Calculated properties

At the DFT-r2SCAN level, hexagonal MgB₂ shows a r2SCAN electron-phonon resistivity at 300 K in the lowest-resistivity direction of 6.28 μΩ cm, a ratio of the largest to the smallest principal resistivity calculated with r2SCAN of 1.04, a phonon-limited resistivity at 77 K from the Ziman formula (r2SCAN) of 0.08 μΩ cm, a temperature coefficient of the phonon-limited resistivity at 300 K in r2SCAN of 0.644 % per K, a τ_Drude (300 K, r2SCAN) of 15.1 fs and a plasma energy ħω_p (r2SCAN) of 7.10 eV. In experiments on it, the plasma energy is 6.3 eV (roughly, along c, from the spectral weight below 1.7 eV, at room temperature, by ellipsometry and reflectivity, on a single crystal). At the r²SCAN+rVV10 level, CdIn₂SnP₄ [I4̄2m, #121] shows a heat of formation of -0.26 eV/atom.